| crystal | space group | system | method | remark | result | measured |
|---|---|---|---|---|---|---|
| orthorhombic BeIBr | Ima2 | - | PBE+D3(BJ) | - | softest optical mode frequency at q = 0 (negative if unstable) 37.77 cm^-1; one-third of the trace of the high-frequency dielectric tensor 3.474; orientationally averaged refractive index in the long-wavelength limit 1.864 | - |
| tetragonal K$_2$MnCoF$_6$ | P4/mmm | uniaxial strain ε = +1.6% along [100] | PET-OMat-S (machine-learned potential) | not the ground state | volume 14.9 Å^3/atom | - |
| monoclinic YIn$_2$AlN$_4$ | Pm | - | PET-OMAD-S (machine-learned potential) | - | softest optical mode frequency at q = 0 (negative if unstable) 83.87 cm^-1 | - |
| rhombohedral lithium iron(III) oxide | R-3m | - | HSE03 | - | maximum atom-resolved spin moment 0.915 μB | LiFeO2 (tetragonal, I41/amd): ordered moment 4.5 μB (for Fe, 77 K) |
| tetragonal Ir$_2$ZnC$_2$ | I4/mmm | - | SevenNet-l3i5 (machine-learned potential) | doubtful: it relaxed to a cell whose proportions differ from the given one's by over 8% | elastic constant C$_{44}$ 32.47 GPa; Poisson's ratio (Hill) 0.426; longitudinal acoustic velocity (polycrystalline average) 4.160 km/s; S-wave velocity of the polycrystalline material 1.497 km/s; Debye temperature from elastic constants 223.1 K | - |
| rhombohedral InGaS$_3$ | R-3 | uniaxial strain ε = -1.5% along [0001] | DFT (PBE) | - | calculated min. direct gap 0.526 eV | unstrained InGaS3 (P61): band gap 2.73 eV (imaging spectroscopic ellipsometry) |
| rhombohedral Li$_2$TaNbO$_6$ | R-3 | under biaxial strain of -4.5% in the (0001) plane | DFT (PBEsol) | - | volume 10.0 Å^3/atom | - |
| orthorhombic lead zirconate | Pnma | - | DFT (PBE) | - | volume 14.4 Å^3/atom | PbZrO3 (Pbam): volume 14.25 Å³/atom (300 K, diffraction) |
| hexagonal Au$_2$AgGa | P-6m2 | - | SevenNet-l3i5 (machine-learned potential) | doubtful: it relaxed to a cell whose proportions differ from the given one's by over 8% | elastic constant C$_{44}$ 21.69 GPa; Poisson's ratio (Hill) 0.442; longitudinal acoustic velocity (polycrystalline average) 2.901 km/s; S-wave velocity of the polycrystalline material 0.937 km/s; Debye temperature from elastic constants 121.0 K | - |
| zinc-blende gallium antimonide | - | under biaxial strain of +0.75% in the (110) plane | DFT (PBE) | without LO-TO splitting | top zone-centre optical mode 208 cm^-1 | GaSb (F-43m): highest zone-centre phonon 226 cm⁻¹ (by Raman scattering, on a bulk sample) |
| W2Mo | Fmmm | - | DFT (PBEsol) | without LO-TO splitting | top zone-centre optical mode 232 cm^-1 | - |
| hexagonal hafnium | P6/mmm | - | DFT (PBE) | - | DOS near E$_F$ (about ±0.2 eV) 0.796 states/eV per atom | - |